{"compound": "calcium zinc oxide (CaZn2O3)", "space_group": "#71", "method": "hybrid DFT (HSE06)", "theoretical lowest direct bandgap [eV]": 3.552}
{"compound": "Sr3Sc2Cu2O5Se2", "space_group": "#139", "method": "mBEEF", "theoretical lowest direct bandgap [eV]": 2.090, "measured": "band gap = 2.9 eV"}
{"compound": "baddeleyite-type LuOF", "method": "DD-RSH-CAM+SOC", "theoretical lowest direct bandgap [eV]": 8.618}
{"compound": "AlBN2", "space_group": "P-4m2", "system": "-0.75% biaxial strain in the (110) plane", "method": "hybrid DFT (HSE06)", "theoretical lowest direct bandgap [eV]": 4.383}